Simulation summary

Q: What does r2SCAN give for monoclinic NbPt₂Ni (C2/m, #12)?
A: The crystallographic density Dx is 15.38 g/cm³, the mean nearest-neighbour distance is 2.742 Å and the average distance between Nb and its 12 nearest neighbours is 2.745 Å.

Task: estimate the PBEsol result for orthorhombic PtRh₃ (Pmm2, #25) (with the lattice vectors of PtAu₃).
Answer: average DOS within approximately ±0.2 eV of the Fermi level 2.340 states/eV per atom, ⟨vF⟩ 2.553 10⁵ m/s, free-carrier plasma energy averaged over all directions 6.368 eV and ρ0λ averaged over transport directions 4.349 10⁻¹⁶ Ω m²

Q: What does MN12-SX give for monoclinic Cd₂Zn₄S₂TeSe₃ (C2, #5) (with the lattice vectors of Mg₂Zn₄S₂TeSe₃)?
A: The calculated bandgap energy is 1.94 eV.

Q: What does r2SCAN give for tetragonal MgZnO₂ (I4₁/amd, #141)?
A: The calculated bandgap energy is 2.64 eV.
As measured, Mg0.5Zn0.5O (alloy) has a band gap of 4.5 eV (film).

Q: What does PBEsol give for MgHg3S2Te2 (R3m) (-1% biaxial strain in the (0001) plane)?
A: The volume per atom is 29.1 Å^3/atom.

Q: What does r2SCAN give for trigonal Ga₂Al₂N₃As (P3m1, #156) (remark: without LO-TO splitting)?
A: The top zone-centre optical mode is 704 1/cm.

Q: What does HISS+SOC give for monoclinic Li₂YBiTe₄ (P2/m, #10)?
A: The volume per atom is 29.2 Å^3/atom.

Task: estimate the PBEsol result for cubic Cs₂LiAlCl₆ (Fm3̄m, #225).
Answer: VRH Poisson's ratio 0.280, longitudinal sound velocity vl (polycrystalline) 3.528 km/s, polycrystalline transverse sound velocity 1.950 km/s and Debye temperature ΘD from the average sound velocity 221.8 K

Q: What does PBEsol give for monoclinic CaV₂O₆ (C2/m, #12)?
A: The cell length a is 10.32 Å, the b lattice parameter is 3.621 Å, the length of lattice vector c is 7.171 Å, the crystallographic density Dx is 3.021 g/cm³, the mean nearest-neighbour distance is 1.777 Å and the interaxial angle β in the conventional cell is 102.5 deg.
In experiments on it, a = 10.063, b = 3.674, c = 7.04 Å (powder, synchrotron X-ray diffraction, on the paper's own axes).

Q: What does rVV10 give for trigonal SnGeTe₃ (P3̄1m, #162)?
A: The single-crystal elastic constant C33 is 39.02 GPa, the single-crystal elastic constant C44 is 5.77 GPa and the VRH Poisson's ratio is 0.362.

Task: estimate the AM05 result for orthorhombic Ag₄Al (Immm, #71).
Answer: volume per atom 16.3 Å^3/atom

Task: estimate the PET-MAD-S 1.6 (machine-learned potential) result for Ga2PSb (Cm).
Answer: volume per atom 24.3 Å^3/atom

Q: What does r2SCAN+D3(BJ) give for tetragonal KN3 (I4/mcm)?
A: The calculated lowest direct bandgap is 4.689 eV.

Q: What does LDA give for tetragonal Mg₂AgInTe₄ (I4̄2m, #121)?
A: The me* is 0.10 m_0.

Q: What does BLYP+D3(BJ) give for orthorhombic In₃PAs₂ (Imm2, #44)?
A: The volume per atom is 28.1 Å^3/atom.

Q: What does EAM (force field) give for rhombohedral Ti₃Mo₂ (R3̄m, #166)?
A: The volume per atom is 16.8 Å^3/atom.

Task: estimate the PBEsol result for orthorhombic SrCuZn₂In (Imm2, #44).
Answer: bulk elastic modulus 60 GPa

Task: estimate the PBEsol result for orthorhombic ZrNbN₂ (Pmmn, #59).
Answer: E_f -1.59 eV atom⁻¹

Q: What does r2SCAN+SOC give for Ga2AlN2As (P3m1) (at 6 GPa)?
A: The calculated bandgap energy is 0.00 eV.

Task: estimate the r2SCAN result for orthorhombic SiO₂ (Pna2₁, #33) (remark: doubtful: two programs disagree under PBEsol).
Answer: b lattice parameter 6.992 Å

Q: What does PBEsol give for InGa3P4 (Amm2) (remark: without LO-TO splitting)?
A: The top zone-centre optical mode is 363 1/cm.

Q: What does optPBE-vdW give for tetrataenite (NiFe) (uniaxial strain ∥ [100]: +3%)?
A: The average DOS within approximately ±0.2 eV of the Fermi level is 0.689 states/eV per atom, the ⟨vF⟩ is 4.210 10⁵ m/s, the spin polarization around the Fermi energy is -52.87 %, the largest atomic spin magnetic moment is 2.643 μ_B and the uniaxial stress (tension positive) is 7.487 GPa.
In the lab, unstrained NiFe (alloy, Fm-3m) shows an ordered moment of 2.6 μB (for Fe, neutron diffuse scattering).

Task: estimate the r2SCAN result for rhombohedral In₂AsSb (R3̄m, #166).
Answer: average DOS within approximately ±0.2 eV of the Fermi level 0.511 states/eV per atom, ⟨vF⟩ 7.909 10⁵ m/s, shear modulus (VRH average) 25.00 GPa, modulus of elasticity (Hill average) 66.18 GPa, single-crystal elastic constant C11 95.02 GPa and single-crystal elastic constant C12 45.00 GPa

Task: estimate the r2SCAN result for monoclinic Ta₅Cr (C2/m, #12) (uniaxial strain ∥ [001]: -1%).
Answer: maximum distance from Ta to its first-shell neighbors 3.393 Å and mean transverse strain ε_trans 0.343 %

Q: What does PBEsol give for trigonal LaY₂NO₂ (P3̄m1, #164) (with the lattice vectors of LaSc₂NO₂)?
A: The ab-plane electron-phonon resistivity at 300 K is 9.784 μΩ-cm, the c-axis electron-phonon resistivity at 300 K is 13.78 μΩ-cm, the electron-phonon coupling parameter is 0.295 and the electron MFP at 300 K is 16.22 nm.

Task: estimate the LDA result for rhombohedral Al₄PAs₂Sb (R3m, #160).
Answer: me* 0.32 m_0

Q: What does LDA give for orthorhombic ZrTa₂TiB₄ (Pmm2, #25) (remark: doubtful: it includes the strain energy of another functional's geometry)?
A: The E_f is -0.82 eV atom⁻¹.

Task: estimate the PET-OMAD-S (machine-learned potential) result for cubic CuSbSn (F4̄3m, #216).
Answer: volume per atom 22.5 Å^3/atom

Task: estimate the LDA result for trigonal AlIn₅P₆ (P3̄1m, #162).
Answer: average DOS within approximately ±0.4 eV of the Fermi level 0.350 states/eV per atom

Task: estimate the SCAN result for hexagonal Zr₄B₂SnGe (P6̄m2, #187) (with the lattice vectors of Nb₄B₂SnGe).
Answer: calculated bandgap energy 0.00 eV

Q: What does HSE06 give for BaAl2Se2Te2 (Cccm) (+1% uniaxial strain along [100])?
A: The calculated bandgap energy is 2.89 eV.

Q: What does r2SCAN+SOC give for Pd9Ag2Au (P-3m1)?
A: The E_f is -0.05 eV atom⁻¹.